In the lab, Cu2O (Pn-3m) shows a band gap of 2.1 eV (298 K). We ran LAK on cuprite red copper oxide and found that its theoretical direct band gap is 0.808 eV. We ran vdW-DF-cx on ScPdP (F-43m) (remark: without LO-TO splitting) and found that its highest Γ-point phonon frequency is 265 1/cm. In experiments on CuInTe2 (I-42d), the formation enthalpy is -107.1 kJ/mol, or -0.2775 eV/atom. When CuInTe2 (I-42d) is calculated with DFT-r2SCAN, the heat of formation is -0.37 eV atom⁻¹. We ran r2SCAN+SOC on MgY2Ni2 (Immm) (at a pressure of 1.5 GPa) and found that its D(E) averaged from about 0.2 eV below to about 0.2 eV above EF is 0.707 states/eV per atom. Experimentally, unstrained CuO (C2/c) has a volume of 10.13 Å³/atom (diffraction). We ran r2SCAN+rVV10 on CuO (P42/mmc) (+4.5% biaxial strain in the (100) plane) and found that its volume is 11.2 Å^3/atom. We ran DFT-HSE06 on AuGa4AlSb6 (P3m1) and found that its D(E) averaged from about 0.4 eV below to about 0.4 eV above EF is 0.203 states/eV per atom. When MoSi3C4 (Cm) is calculated with r2SCAN+D3(BJ)-ATM, the D(E) averaged from about 0.2 eV below to about 0.2 eV above EF is 0.240 states/eV per atom. We ran rev-vdW-DF2 on GeSe2 (germanium(IV) selenide) (R-3m) (remark: without LO-TO splitting) and found that its highest Γ-point phonon frequency is 252 1/cm. When ordered GaP0.875As0.125 (F-43m) is calculated with AM05 (remark: doubtful: it includes the strain energy of another functional's geometry), the heat of formation is -0.40 eV atom⁻¹. When CTiV (P3m1) (1/1 SL) is calculated with PET-MAD-S 1.6 (machine-learned potential), the volume is 11.9 Å^3/atom. We ran PBEsol+DMFT on Mg2Mn3O8 (P63mc) and found that its maximum long-time d-shell magnetic moment in the paramagnetic phase is 2.943 μ_B and its maximum short-time (τ = 0) d-shell moment is 3.140 μ_B. When TaNbCSe2 (P3m1) is calculated with HSE06+D3(BJ), the theoretical band gap Eg is 0.00 eV. When Ti2MnRu (Fm-3m) is calculated with DFT (LDA), the D(E) averaged from about 0.2 eV below to about 0.2 eV above EF is 0.788 states/eV per atom, the ⟨vF⟩ is 3.973 10⁵ m/s, the spin polarization ratio near the Fermi energy is -9.49 % and the largest local spin magnetic moment μ_spin is 0.225 μ_B. When LaAgAl6 (P4/mmm) is calculated with HISS+SOC, the theoretical band gap Eg is 0.00 eV. We ran DFT-HSE06 on CsRb2NbSe3Te (Cm) (remark: doubtful: the cell and its end members may not have kept one structure) and found that its mixing enthalpy with respect to R3m Rb3NbSe3Te and R3m Cs3NbSe3Te is -3.997 meV/atom. We ran AK13 on Ba5Bi2OS (P4/mmm) and found that its theoretical direct band gap is 1.657 eV. We ran DFT-HSE06 on Ti2CuZn (Cmmm) and found that its magnetic moment is 0.51 μB/atom. We ran vdW-DF-C09 on W2MoRu (Fm-3m) (remark: without LO-TO splitting) and found that its highest Γ-point phonon frequency is 223 1/cm. When AuAlS2 (C2/c) (ε_biax = -0.75% in the (001) plane) is calculated with DFT-PBEsol, the min. optical phonon freq. at Γ (imag. as negative) is 54.40 1/cm. We ran DFT-PBEsol on Zn3S2Se (R3m) and found that its static k value is 9.3. When MnRh2Al3 (P4/mmm) (ε_biax = +2% in the (110) plane) is calculated with MS1, the magnetic moment is 0.32 μB/atom. We ran optB88-vdW on LaFeGe3 (I4mm) and found that its D(E) averaged from about 0.2 eV below to about 0.2 eV above EF is 0.510 states/eV per atom. We ran DFT-PBEsol on TlSbTeO6 (P312) and found that its heat of formation is -1.22 eV atom⁻¹. When Ag2ZnPbTe4 (I-4) is calculated with DFT (LDA) (remark: doubtful: it includes the strain energy of another functional's geometry), the heat of formation is -0.07 eV atom⁻¹.